First-principles data

Q: What does PBE give for Pb2SeTe (space group #166)?
A: The average volume per atom is 32.6 Å3/atom.

Task: estimate the PBE0 result for a sheet of lead fluoride (PbF4).
Answer: calculated minimum vertical band gap 5.615 eV

Task: estimate the BLYP result for a sheet of Sb2SeTe2.
Answer: E_vac − E_VBM 4.68 eV

Q: What does HSE03 give for ZnTeO4 (space group #62)?
A: The calculated minimum vertical band gap is 2.481 eV.

Task: estimate the PBEsol result for YPb2PS6 (space group #225) (on the lattice of ScPb2PS6).
Answer: calculated bandgap energy 0.00 eV

Task: estimate the PET-OMAD-S+D3(BJ) (machine-learned potential) result for 4H-SiC (+1.2% biaxial strain in the (0001) plane).
Answer: wavenumber of the lowest-lying optical phonon at the Brillouin zone centre (negative if imaginary) 185.8 cm-1

Task: estimate the HSE06@PBE result for CSi2N4 (space group #11) (+2% uniaxial strain along [010]).
Answer: calculated bandgap energy 3.24 eV

Task: estimate the PBEsol result for YTaCu2Si4 (space group P4mm).
Answer: ΔHf -0.44 eV atom⁻¹

Task: estimate the PBEsol result for gold indium antimonide (Au3In2Sb) (space group #12).
Answer: average volume per atom 21.0 Å3/atom

Q: What does CHGNet 0.3.0+D3(BJ) (machine-learned potential) give for wurtzite AlSb (+1.5% biaxial strain in the (0001) plane)?
A: The average volume per atom is 29.0 Å3/atom.
Measurements on unstrained AlSb (F-43m) find a volume of 28.86 Å³/atom (diffraction).

Task: estimate the r2SCAN result for vanadium tantalum carbide (VTaC2) (space group #174) (at 20 GPa) (remark: doubtful: the average over energy may be far from the value at the Fermi level itself, and can even change the other way).
Answer: density of states N(E) averaged over approximately EF ± 0.4 eV 0.393 states/eV per atom

Q: What does r2SCAN give for rutile-type IrO2 (+2% biaxial strain in the (110) plane)?
A: The average volume per atom is 11.1 Å3/atom.
In the lab, unstrained IrO2 (P42/mnm) shows a volume of 10.68 Å³/atom (diffraction).

Q: What does HSE06 give for cubic SrTiO3 (space group #221) (+4.5% biaxial strain in the (001) plane)?
A: The calculated bandgap energy is 3.06 eV.
Measurements on unstrained SrTiO3 (Pm-3m) find a band gap of 3.2 eV (298 K).

Task: estimate the PBEsol result for yttrium thallium telluride (YTlTe2) (space group #140) (remark: doubtful).
Answer: hole eff. mass (directional harmonic avg.) 0.256 m_0

Q: What does r²SCAN+rVV10 give for WCo3 (space group Pm-3m)?
A: The total magnetic moment per atom is 0.25 Bohr magnetons per atom.

Q: What does MACE-MPA-0+D3(BJ) (machine-learned potential) give for yttrium indium nitride (YInN2) (space group #115)?
A: The wavenumber of the lowest-lying optical phonon at the Brillouin zone centre (negative if imaginary) is 124.1 cm-1.

Task: estimate the SevenNet-0 (machine-learned potential) result for magnesium zinc hafnium selenide (MgZnHfSe4) (space group #12).
Answer: average volume per atom 24.2 Å3/atom

Q: What does LDA give for NiO (space group R-3m) (+3% uniaxial strain along [11-20])?
A: The calculated bandgap energy is 0.43 eV.
In experiments on unstrained NiO (R-3m), the band gap is 4.0 eV (powder, O K-edge x-ray emission and absorption).

Q: What does LDA give for a sheet of PbSb2Se2Te2 (remark: doubtful)?
A: The E_vac − E_VBM is 5.55 eV.

Task: estimate the PBEsol result for Mo2Co intermetallic (space group #225).
Answer: average volume per atom 15.2 Å3/atom

Q: What does SCAN give for MgAu3 intermetallic (space group #221)?
A: The density of states N(E) averaged over approximately EF ± 0.2 eV is 0.311 states/eV per atom.

Task: estimate the PBE result for niobium chromium silicide (Nb2CrSi6) (space group #21).
Answer: average volume per atom 13.9 Å3/atom

Task: estimate the PBE result for cadmium zinc selenide (CdZnSe2) (space group #156).
Answer: ρ 5.230 g/cc, mean nearest-neighbour distance 2.538 Å, lattice constant a 4.207 Å, c 6.955 Å and avg. NN distance at the Se site (4 neighbors) 2.590 Å

Q: What does PBE give for Ga2AlP3 (space group P3m1) (+0.5% biaxial strain in the (11-20) plane)?
A: The strain component in the direction normal to (11-20) is -0.263 %.

Q: What does rev-vdW-DF2 give for BC8 Sn (+2% uniaxial strain along [001])?
A: The calculated bandgap energy is 0.00 eV.
Measurements on unstrained Sn (Fd-3m) find a band gap of 0 eV (at an unstated temperature).

Q: What does PBE give for Al2PCl (space group P-6m2)?
A: The electron effective mass is 0.50 m_0.

Task: estimate the PBE+U result for lithium silver nickel fluoride (LiAgNi2F6) (space group #63).
Answer: largest local spin magnetic moment μ_spin 1.830 μ_B

Task: estimate the PBEsol result for Pb7SeTe6 (space group #12) (remark: doubtful).
Answer: electron effective mass 0.14 m_0

Task: estimate the PBE result for TaRuRhCo intermetallic (space group #47) (remark: without LO-TO splitting).
Answer: maximum zone-center phonon frequency (no LO-TO splitting) 222 cm-1

Task: estimate the PBEsol result for a sheet of molybdenum sulfide (MoS2) (-2% biaxial strain in its plane).
Answer: strain-induced change in total energy 11.52 meV atom⁻¹ and avg. in-plane σ2D (tension > 0) -3.110 N/m

Task: estimate the rVV10 result for InAlP2 (space group P-4m2) (+2% biaxial strain in the (001) plane).
Answer: average volume per atom 24.2 Å3/atom

Task: estimate the PW91 result for NbCrCSi (space group R3m) (at 6 GPa).
Answer: total magnetic moment per atom 0.17 Bohr magnetons per atom